DFT results

According to r2SCAN, BaNdPt4 (space group F-43m) has a volume per atom of 20.2 Å3/atom.
Experiment gives CdS (F-43m) at ambient pressure a volume of 24.81 Å³/atom (diffraction). At the WC level, rock-salt CdS (space group Fm-3m, #225) (at 7.5 GPa) shows a volume per atom of 18.3 Å3/atom.
According to PBEsol, wolframite-type GaTaO₄ (+1% biaxial strain in the (010) plane) has a volume per atom of 10.7 Å3/atom.
At the HSE06 level, orthorhombic CuC₂N₃ (space group Pnma, #62) (-1% biaxial strain in the (001) plane) (remark: doubtful: it relaxed to a cell whose proportions differ from the given one's by over 8%) shows a volume per atom of 17.3 Å3/atom.
At the HSE06 level, tetragonal Tl₂TeCl₄Br₂ (space group I4/mmm, #139) shows a volume per atom of 32.0 Å3/atom.
According to r2SCAN, tetragonal Cs₂MnCl₅Br (space group I4mm, #107) (spins parallel) has a volume per atom of 30.5 Å3/atom.
At the HSE06 level, tetragonal Au₅Ga₃ (space group P4/mmm, #123) shows a volume per atom of 17.3 Å3/atom.
In experiments on unstrained NbSe2 (P-6m2), the volume is 22.24 Å³/atom (diffraction). According to rev-vdW-DF2, NbSe2 (space group P63mc) (-1% uniaxial strain along [11-20]) has a volume per atom of 21.6 Å3/atom.